Computed values

CAM-B3LYP gives CaV2O6 (calcium metavanadate) (#12) (structure from r2SCAN relaxation) a calculated band gap of 7.74 eV.

Experiment gives PrNi5 (P6/mmm) a Debye temperature of 230 K (hexagonal). GGA-PBE gives PrNi5 (#191) a longitudinal speed of sound of 5.16 km/s, a transverse speed of sound of 2.73 km/s and a Debye temperature of 373 K.

revPBE+D3 predicts that spinel CdCr2Se4 (Fd-3m) (remark: D3 may have made this false) has an elastic constant C33 of 94.0 GPa, an elastic constant C44 of 32.7 GPa and an elastic constant C66 of 32.7 GPa.

In experiments on Bi2O2Se (I4/mmm), the volume is 18.49 Å³/atom (diffraction). r2SCAN+D4 predicts that Bi2O2Se (I4/mmm) has a volume of 18.4 Å³/atom.